First-principles data

Ag<sub>3</sub>SO<sub>4</sub>F in P-43m, (001) in-plane biaxial strain of -2.4%; DFT-PBEsol; atomic volume: 13.4 Å³ per atom
Fe2Pt in P-3m1, at 5 GPa; r2SCAN-L; atomic volume: 13.2 Å³ per atom
Cd4AsSe2I in Fmm2; DFT-PBEsol; atomic volume: 30.2 Å³ per atom
ScNbZr<sub>2</sub>Ti<sub>4</sub>As<sub>4</sub> in Amm2; DFT (r2SCAN); atomic volume: 17.3 Å³ per atom
MoWPt<sub>4</sub> in C2/m, (100) in-plane biaxial strain of +1.6%; EAM (force field); atomic volume: 16.0 Å³ per atom
Cu3Ge in I4/mmm; DFT-PBEsol; atomic volume: 12.2 Å³ per atom
kesterite CZTS, (110) in-plane biaxial strain of +1.6%; BEEF-vdW; atomic volume: 21.3 Å³ per atom; vs expt.: unstrained Cu2ZnSnS4 (I-4): volume 20.02 Å³/atom (293 K, diffraction)
MoAsP in Pca2<sub>1</sub>, (001) in-plane biaxial strain of +1%; DFT (r2SCAN); atomic volume: 16.1 Å³ per atom
BaSrMg2In6 in C222, -3% biaxial strain in the (001) plane; DFT-PBEsol; atomic volume: 26.8 Å³ per atom
A15 V<sub>3</sub>Rh; OFR2; atomic volume: 13.2 Å³ per atom; vs expt.: volume 13.54 Å³/atom (diffraction)
TaTiSi<sub>3</sub>C<sub>5</sub> in Cm; SevenNet-l3i5 (machine-learned potential); atomic volume: 11.6 Å³ per atom
C<sub>12</sub>H<sub>10</sub>Cl<sub>2</sub>ZnN<sub>2</sub>O<sub>4</sub> in P-1, uniaxially strained by +1.5% along [100]; HSE06+D3; atomic volume: 10.6 Å³ per atom